Simulation summary

With DFT (PBEsol), we obtain for HgCd2Te3 (P3m1) (remark: without LO-TO splitting) a highest Γ-point phonon frequency of 151 cm⁻¹.

Calculations on an isolated sheet of TiSnSe4 (+1.5% biaxial strain in its plane) with DFT-LDA (remark: without LO-TO splitting) yield a highest Γ-point phonon frequency of 263 cm⁻¹.

With MACE-MPA-0 (machine-learned potential), we obtain for Y2GeHfO7 (Cm) (remark: without LO-TO splitting) a highest Γ-point phonon frequency of 816 cm⁻¹.

With DFT-LDA, we obtain for rocksalt CsBr (Fm-3m) (remark: without LO-TO splitting) a highest Γ-point phonon frequency of 84 cm⁻¹. In experiments on CsBr (Pm-3m), the highest zone-centre phonon is 76.39 cm⁻¹ (measured phonon dispersion).

Calculations on Sb2Te3 (R-3m) (+2% biaxial strain in the (0001) plane) with SevenNet-0+D3(BJ) (machine-learned potential) (remark: without LO-TO splitting) yield a highest Γ-point phonon frequency of 163 cm⁻¹. Measurements on unstrained Sb2Te3 (rhombohedral, R-3m) find a highest zone-centre phonon of 165 cm⁻¹ (Raman spectroscopy).

With PET-OMat-S (machine-learned potential), we obtain for PdNiSi2 (Pmn21) (remark: without LO-TO splitting) a highest Γ-point phonon frequency of 415 cm⁻¹.

Calculations on NiAg2In (P3m1) with DFT (PBEsol) (remark: without LO-TO splitting) yield a highest Γ-point phonon frequency of 236 cm⁻¹.

With SevenNet-l3i5 (machine-learned potential), we obtain for ordered In0.625Sc0.375N (P222) (remark: without LO-TO splitting) a highest Γ-point phonon frequency of 592 cm⁻¹.

With DFT (PBE), we obtain for InSb-I (+2% uniaxial strain along [001]) (remark: without LO-TO splitting) a highest Γ-point phonon frequency of 165 cm⁻¹. Experiment gives unstrained InSb (zinc blende, F-43m) a highest zone-centre phonon of 180 cm⁻¹ (Raman spectroscopy).

With DFT (PBEsol), we obtain for ordered Mg0.25Cd0.25Zn0.5Se (Cm) (remark: without LO-TO splitting) a highest Γ-point phonon frequency of 304 cm⁻¹.

Calculations on BaAlSiH (P3m1) (-0.8% biaxial strain in the (0001) plane) with DFT (PBEsol) (remark: without LO-TO splitting) yield a highest Γ-point phonon frequency of 1237 cm⁻¹.

With DFT-LDA, we obtain for an isolated sheet of NiBr2 (on the lattice of NiCl2) (remark: without LO-TO splitting) a highest Γ-point phonon frequency of 240 cm⁻¹.